First-principles data

gadolinium niobate [C2/c], biaxially strained by +2% in the (001) plane / DFT-PBEsol / unit-cell edge length a 7.194 Å / cell parameter along the b axis 11.25 Å / unit-cell parameter c 5.109 Å / density ρ 6.849 g cm⁻³ / mean nearest-neighbor separation 1.955 Å / shortest bond length from O to its first coordination sphere 1.857 Å [experimental value: GdNbO4 (C2/c): b = 11.09 Å (diffraction, on the paper's own axes)]
KYSiSe2S2 [P21] / HSEsol / theoretical bandgap 3.39 eV
Au4SnSb [P4mm] / DFT-r2SCAN / formation energy per atom 0.00 eV/atom
BiTl2FeO6 [R3] / PBEsol+SOC (remark: not the ground state) / largest single-site spin moment (m_max) 3.896 Bohr magnetons / maximum absolute site-resolved orbital moment m_orb 0.027 Bohr magnetons
Rb2NaTa3O9 [P-3m1] / DFT-PBEsol / ε∞ (isotropic average) 5.632 / directionally averaged long-wavelength refractive index 2.373 / optical anisotropy Δn (ne − no) -0.004
Sb2S2Se [R-3m] / HSE06+D3 / theoretical minimum direct energy gap 1.036 eV / G_Hill 16.90 GPa / modulus of elasticity (Hill average) 42.29 GPa / elastic constant C11 90.79 GPa / elastic constant C12 30.00 GPa / elastic constant C13 11.25 GPa [experimental value: Sb2S2Se (alloy, Pnma): band gap 1.42 eV (film, optical transmission)]
Mo3Fe [Pm-3n], cell parameters taken from V3Fe / DFT-HSE06 (remark: doubtful) / density of electronic states g(E) within roughly 0.2 eV on either side of the Fermi level 0.458 states/eV per atom
Mo3Rh [Pm-3n], biaxially strained by +1.5% in the (110) plane / DFT-r2SCAN / density of electronic states g(E) within roughly 0.2 eV on either side of the Fermi level 1.265 states/eV per atom / E_strained − E_unstrained 8.435 meV per atom / mean biaxial stress (tension positive) 5.903 GPa
As2SO2 [P1], ordered, space group P1, 44% unlike pairs / r2SCAN+D3(BJ) / formation energy per atom -0.88 eV/atom
CaMg3Ti4N8 [P1] / DFT-PBEsol / CBM effective mass 0.94 mₑ
DyCu2Pb [Fm-3m] / PBEsol+SOC / density of electronic states g(E) within roughly 0.2 eV on either side of the Fermi level 1.821 states/eV per atom / largest single-site spin moment (m_max) 4.490 Bohr magnetons / maximum absolute site-resolved orbital moment m_orb 3.108 Bohr magnetons
NaAuI6 [P-1] / PBEsol+U / atomic volume 41.2 Å^3/atom
cubic perovskite lithium tantalate / DFT-HSE06 (remark: doubtful) / CBM effective mass 0.41 mₑ
Sr3ZnTaNbO9 [P3m1] / DFT-PBEsol / atomic volume 12.9 Å^3/atom
BaSrIrMg [R3m], biaxially strained by -2.4% in the (0001) plane / MACE-MPA-0 (machine-learned potential) / atomic volume 35.4 Å^3/atom
ordered BaZn3.5Cd0.5 [P-4m2], +2% [110] uniaxial strain / rSCAN / density of electronic states g(E) within roughly 0.2 eV on either side of the Fermi level 0.653 states/eV per atom
Ba2SrFe3O9 [P-3m1], +0.75% shear deformation between [11-20] and [1-100] / SevenNet-0 (machine-learned potential) / E_strained − E_unstrained 0.113 meV per atom / σ_shear 0.387 GPa
NbPt3S3Se5 [P3m1], +1.5% [0001] uniaxial strain / rVV10 / density of electronic states g(E) within roughly 0.4 eV on either side of the Fermi level 0.348 states/eV per atom / E_strained − E_unstrained 0.401 meV per atom / axial stress under uniaxial loading (tensile positive) 0.411 GPa
CaAuO2 [Cmmm] / DFT-HSE06 (remark: doubtful: it includes the strain energy of another functional's geometry) / formation energy per atom -1.47 eV/atom
C4N5O3 [P-1], 4.5 GPa / r2SCAN+D4 / atomic volume 9.9 Å^3/atom
Y2SeO5 [Aem2] / rVV10 / CBM effective mass 1.85 mₑ
Ba2RhAu [R3m] / SCAN / density of electronic states g(E) within roughly 0.2 eV on either side of the Fermi level 0.831 states/eV per atom
Zr2HgGa [P4/mmm] / rSCAN / density of electronic states g(E) within roughly 0.2 eV on either side of the Fermi level 0.706 states/eV per atom / mean magnitude of the group velocity on the Fermi surface 4.280 10⁵ m/s
Ba3Nb2SnO9 [P-3m1] / DFT-r2SCAN / density of electronic states g(E) within roughly 0.4 eV on either side of the Fermi level 0.291 states/eV per atom
ordered PbNb0.5Ta0.5O3 [P4/mmm], 8 GPa / DFT-PBEsol / density of electronic states g(E) within roughly 0.2 eV on either side of the Fermi level 0.400 states/eV per atom
β-manganese pyrovanadate / r2SCAN+rVV10 / largest single-site spin moment (m_max) 4.131 Bohr magnetons [experimental value: Mn2V2O7 (alpha, triclinic, P-1): ordered moment 5.19 μB (single crystal, for Mn, 4 K, single-crystal neutron diffraction refinement)]
ordered Mg0.25Hg0.25Zn0.5O [I-42m] / DFT-r2SCAN / theoretical bandgap 0.66 eV
LiMnIrO6 [P-31m] / DFT-r2SCAN (remark: doubtful: the average over energy may be far from the value at the Fermi level itself, and can even change the other way) / density of electronic states g(E) within roughly 0.4 eV on either side of the Fermi level 0.539 states/eV per atom / spin polarization around the Fermi energy 43.16 %
Mg2SnS4 [I-42m] / BLYP+D3(BJ) / elastic constant C13 33.90 GPa / elastic constant C33 49.64 GPa / elastic constant C44 28.73 GPa / νH 0.310 / isotropic aggregate VP 4.326 km s⁻¹ / transverse wave speed cT in a polycrystalline solid 2.269 km s⁻¹
Au5Co [Cmmm], spins alternating (001) planes / DFT-PBEsol / net magnetization 0.00 μB/atom
ordered Cd0.4Hg0.4Zn0.2Se0.6S0.4 [Cm], biaxially strained by +1% in the (100) plane / AM05 / theoretical minimum direct energy gap 0.238 eV
Fe3CoPtNi7 [Pmm2] / DFT-r2SCAN / net magnetization 1.39 μB/atom